Li3InAl2S6 (I-4) by DFT-PBEsol -> formation energy from the elements -1.18 eV/atom
YAuSSe (Cmm2) by BEEF-vdW -> formation energy from the elements -1.21 eV/atom
Li2SnF6 (P-31m) by DFT (LDA) -> formation energy from the elements -2.96 eV/atom
Zr6PtAg (Pm-3) by DFT (LDA) -> formation energy from the elements -0.34 eV/atom
Ta2ZrN3 (P-62c) by DFT (LDA) (remark: doubtful: it includes the strain energy of another functional's geometry) -> formation energy from the elements -1.69 eV/atom
TaNbW3 (I4mm) by rMS-RPBEl (remark: doubtful: it includes the strain energy of another functional's geometry) -> formation energy from the elements -0.09 eV/atom
Hf2PtS6 (P-3m1) by rVV10 -> formation energy from the elements -1.28 eV/atom
Pt2Al3 (I4/mmm) by rSCAN (remark: doubtful: it includes the strain energy of another functional's geometry) -> formation energy from the elements -0.88 eV/atom; vs measured: Pt2Al3 (P-3m1): formation enthalpy -475 kJ/mol, or -0.9846 eV/atom (quoted from the de Boer and Pretorius compilations)
Be2HgZnS4 (R3m) by DFT (LDA) (remark: doubtful: it includes the strain energy of another functional's geometry) -> formation energy from the elements -0.77 eV/atom
IrIn2 (Fm-3m) by SevenNet-0 (machine-learned potential) -> formation energy from the elements -0.14 eV/atom
LaTiBN (P4/nmm) by DFT-HSE06 (remark: doubtful: it includes the strain energy of another functional's geometry) -> formation energy from the elements -0.85 eV/atom
MgCd4S3Te2 (R3m) by DFT-PBEsol -> formation energy from the elements -0.59 eV/atom